Computed values

We ran DFT-PBEsol on HfMnCoPt in Pmmm and found that its net spin moment is 0.94 μB per atom.

We ran DFT-PBEsol on Ge3V5 in P63/mcm (+2% strain applied along the [1-100] axis) (remark: doubtful: this method may have relaxed the cell to another structure than the given one) and found that its net spin moment is 0.00 μB per atom.

Experimentally, unstrained TlNiF3 (6H, P63/mmc) has a saturation moment per atom of 0.084 μB (77 K). We ran DFT-PBEsol on cubic perovskite TlNiF3 in Pm-3m (-2% biaxial strain in the (110) plane) and found that its net spin moment is 0.00 μB per atom.

When TiRhCoTl in I-4m2 (on the lattice of TiRhCoCd) is calculated with EV93, the net spin moment is 0.26 μB per atom.

When HfN4NbV2 in P4/mmm is calculated with HLE17, the net spin moment is 0.60 μB per atom.

We ran DFT-r2SCAN on CrFePt6 in P4/mmm (+1.6% biaxial strain in the (110) plane) and found that its net spin moment is 1.02 μB per atom.

We ran HISS on IrMn in P4/mmm and found that its net spin moment is 0.00 μB per atom.

We ran DFT-HSE06 on CCrN2Ti2 in Fmm2 (under 12 GPa pressure) and found that its net spin moment is 0.00 μB per atom.

When CuNi in C2 is calculated with rSCAN, the net spin moment is 0.18 μB per atom.

We ran LDA+U on lead iron tantalate in P4/mmm (-2.4% equibiaxial strain in (110)) (remark: not the ground state) and found that its net spin moment is 0.50 μB per atom.

When CrCu2Se4Si in Pmn21 is calculated with DFT-PBEsol, the net spin moment is 0.50 μB per atom.

We ran DFT-PBEsol on MoSe2 in Pa-3 and found that its net spin moment is 0.62 μB per atom.

When CrNi6Pd in P4/mmm is calculated with optPBE-vdW, the net spin moment is 0.00 μB per atom.

We ran DFT-PBEsol on Ba3Mn2O7 in Imm2 and found that its net spin moment is 0.50 μB per atom.

When manganese triiodide in P63/mcm is calculated with rev-vdW-DF2, the net spin moment is 1.00 μB per atom.

We ran rVV10 on Br12NiTa2 in P-1 and found that its net spin moment is 0.13 μB per atom.

When B8Co3Mn5 in Cm is calculated with DFT-r2SCAN, the net spin moment is 0.70 μB per atom.

As measured, EuSb2Zn2 (P-3m1) has a saturation moment per atom of 1.44 μB (trigonal CaAl2Si2-type, single crystal, in a saturating field, 2 K, SQUID magnetometry). When EuSb2Zn2 in P-3m1 is calculated with PBEsol+SOC, the net spin moment is 1.38 μB per atom.

When BCCo2In2Rh4 in I4/mmm is calculated with DFT-HSE06, the net spin moment is 0.33 μB per atom.

When TaVZr2Se8 in P-1 is calculated with optB88-vdW, the net spin moment is 0.16 μB per atom.

Experimentally, Co (P63/mmc) has a saturation moment per atom of 1.72 μB (bulk). When cobalt in P4132 is calculated with DFT-HSE06, the net spin moment is 1.90 μB per atom.

When O6RuTaTi in P42nm (-0.5% equibiaxial strain in (001)) is calculated with DFT-r2SCAN, the net spin moment is 0.11 μB per atom.

We ran MS0 on Ga5ScTi4 in P4/mmm and found that its net spin moment is 0.05 μB per atom.

We ran DFT-HSE06 on OsRb3S4 in I4/mmm and found that its net spin moment is 0.12 μB per atom.

We ran DFT-PBEsol on MnPdSb4 in P2/m (+−+− spin arrangement) and found that its net spin moment is 0.00 μB per atom.

When MnPd8Pt2 in C2/m (magnetic moments reversed on every other (001) plane) is calculated with DFT-PBEsol, the net spin moment is 0.00 μB per atom.

We ran DFT-r2SCAN on Fe2MnPt9 in P4/mmm (remark: not the ground state) and found that its net spin moment is 1.20 μB per atom.

When Cd11Mn3 in C2/m is calculated with DFT-PBEsol, the net spin moment is 0.77 μB per atom.

When Fe2AlGe in Pmmm (P4/mmm order with 33% unlike pairs) is calculated with DFT-PBEsol, the net spin moment is 0.02 μB per atom.

We ran DFT-PBEsol on CoNi3Se4 in P-43m (-1.5% biaxial strain in the (110) plane) and found that its net spin moment is 0.16 μB per atom.

When Sr2LuFeO6 in Fm-3m (+2% biaxial strain in the (001) plane) is calculated with DFT-PBEsol (remark: not the ground state), the net spin moment is 0.30 μB per atom.

We ran WC on BaFeO5Sr2 in Immm (magnetic moments reversed on every other (110) plane) (remark: doubtful) and found that its net spin moment is 0.03 μB per atom.